DFT results

- Ni2InSn (Fm-3m), +1% biaxial strain in the (001) plane: vdW-DF-cx volume 15.4 Å³ per atom
- S₂SeZn₃ (No. 156), ordered P3m1 structure with 33% unlike-atom pairs: r²SCAN lattice constant a 3.869 Å, lattice constant c 19.07 Å, density 4.558 g/cm³, mean distance to the nearest neighbour 2.352 Å
- AlAs₆Ga₅ (No. 8), (001) biaxial strain, ε = +1%: HSE06@PBE theoretical band gap 1.17 eV
- MgO₃Zn₂ (No. 146), (0001) biaxial strain, ε = +2.4%: MACE-MPA-0 (machine-learned potential) volume 12.6 Å³ per atom
- Mg₂Mn₂SSeTe₂ (No. 99), lattice fixed to that of Mg₂Zn₂SSeTe₂: LDA magnetic moment 1.22 μB per atom
- tetragonal HfO₂: GGA-PBE volume 11.0 Å³ per atom; vs experiment: HfO2 (P21/c): volume 11.53 Å³/atom (diffraction)
- MgO₂Zn (No. 6), +2% biaxial strain in (010), no Poisson relaxation: HSE06@PBE theoretical smallest direct gap 3.375 eV; vs experiment: MgO2Zn (alloy, P63mc): band gap 4.5 eV (film)
- S₂Zr (No. 164): r2SCAN+rVV10 lowest optical phonon at the zone centre (negative if imaginary) 163.7 cm⁻¹
- BiSbSeTe₂ (No. 160), under 6 GPa: PBE+D3(BJ) (remark: without LO-TO splitting) highest zone-center phonon 185 cm⁻¹
- Fe2PtCo (Cmmm): GGA-PBEsol formation energy -0.05 eV per atom
- GaLuO₃ (No. 194): r²SCAN hole mass (harmonic mean over directions) 1.189 m_e
- Sb₂Te₃, 2D slab: GGA-PBEsol electron affinity 4.29 eV
- Cu₂HfO₄V (No. 123): SevenNet-l3i5 (machine-learned potential) volume 10.6 Å³ per atom
- α-BeO: revPBE+D3(BJ) hole mass (harmonic mean over directions) 0.906 m_e
- Mo2CoNi (P4/mmm): PET-OMat-S (machine-learned potential) volume 13.3 Å³ per atom
- Ge₄Si₃Sn (No. 38): LDA volume 22.7 Å³ per atom